Q: What does DFT-LDA give for Os<sub>2</sub>P<sub>2</sub>NCl [Pc]?
A: The cell volume per atom is 13.6 Å3/atom.

Q: What does PBE+D3(BJ) give for AlGa3Sb4 [P-43m]?
A: The cell volume per atom is 28.9 Å3/atom.

Q: What does DFT-LDA give for GeSb2STe3 [R3m]?
A: The cell volume per atom is 27.5 Å3/atom.

Q: What does DFT (r2SCAN) give for beryllium fluoride (BeF<sub>2</sub>) [P6<sub>2</sub>22]?
A: The cell volume per atom is 12.1 Å3/atom.
Measurements on it find a volume of 12.43 Å³/atom (diffraction).

Task: estimate the DFT (PBE) result for LiSbSeS [Pm].
Answer: cell volume per atom 23.7 Å3/atom

Q: What does DFT (PBEsol) give for rubidium platinum carbide (Rb<sub>2</sub>PtC<sub>2</sub>) [P-3m1]?
A: The cell volume per atom is 25.7 Å3/atom.
Experiment gives Rb2PtC2 (P-3m1) a volume of 26.08 Å³/atom (diffraction).

Task: estimate the PET-OMat-S+D3(BJ) (machine-learned potential) result for Sn<sub>3</sub>GeS<sub>8</sub> [I-42m].
Answer: cell volume per atom 24.4 Å3/atom

Task: estimate the DFT (PBEsol) result for B1 PbS.
Answer: cell volume per atom 25.6 Å3/atom
Measurements on it find a volume of 26.15 Å³/atom (diffraction).

Q: What does GFN1-xTB (tight binding) give for zinc-blende AlAs [F-43m]?
A: The cell volume per atom is 21.7 Å3/atom.
Experiment gives AlAs (F-43m) a volume of 22.67 Å³/atom (diffraction).

Q: What does PBE+D3(BJ) give for AgSbS<sub>3</sub> [C2/m] (remark: doubtful: it relaxed to a cell whose proportions differ from the given one's by over 8%)?
A: The cell volume per atom is 23.0 Å3/atom.

Task: estimate the MACE-MPA-0 (machine-learned potential) result for titanium aluminum gallium oxide (TiAlGa<sub>2</sub>O<sub>6</sub>) [R3].
Answer: cell volume per atom 9.9 Å3/atom

Task: estimate the DFT (PBEsol) result for the Au-Ag-In-Sn compound Au<sub>2</sub>Ag<sub>7</sub>In<sub>2</sub>Sn [Amm2].
Answer: cell volume per atom 18.4 Å3/atom

Task: estimate the DFT (PBE) result for La4N2S3 [Pnnm].
Answer: cell volume per atom 24.1 Å3/atom

Q: What does DFT (PBEsol) give for Hg<sub>5</sub>Se<sub>4</sub>Te [I-4m2]?
A: The cell volume per atom is 30.1 Å3/atom.

Task: estimate the DFT (PBE) result for InGaAl8P10 [Pm].
Answer: cell volume per atom 21.4 Å3/atom

Q: What does EAM (force field) give for Au?
A: The cell volume per atom is 16.9 Å3/atom.
In the lab, it shows a volume of 16.88 Å³/atom (293 K, diffraction).

Task: estimate the PET-OMAD-S (machine-learned potential) result for L12 PtAu<sub>3</sub> [Pm-3m].
Answer: cell volume per atom 16.4 Å3/atom

Q: What does DFT (PBEsol) give for Ta<sub>12</sub>SnGeSi<sub>2</sub> [Fm-3]?
A: The cell volume per atom is 16.9 Å3/atom.

Task: estimate the PET-OMAD-S (machine-learned potential) result for Pd<sub>4</sub>GeSi [P-6].
Answer: cell volume per atom 14.3 Å3/atom

Q: What does PET-OMat-S (machine-learned potential) give for B<sub>2</sub>AlN<sub>3</sub> [I-4m2]?
A: The cell volume per atom is 7.4 Å3/atom.

Q: What does DFT-LDA give for GeSi<sub>2</sub>N<sub>4</sub> [I-42d]?
A: The cell volume per atom is 9.9 Å3/atom.

Q: What does rigid-ion Morse (force field) give for ZnNi<sub>3</sub>TiSiO<sub>8</sub> [R3m]?
A: The cell volume per atom is 10.0 Å3/atom.

Q: What does PET-MAD-S 1.6 (machine-learned potential) give for hcp Li [P6<sub>3</sub>/mmc]?
A: The cell volume per atom is 21.1 Å3/atom.
When Li (P63/mmc) is measured, the volume is 21.34 Å³/atom (78 K, diffraction).

Q: What does DFT (PBEsol) give for lanthanum scandium aluminum oxide (La<sub>2</sub>ScAlO<sub>6</sub>) [R-3]?
A: The cell volume per atom is 11.9 Å3/atom.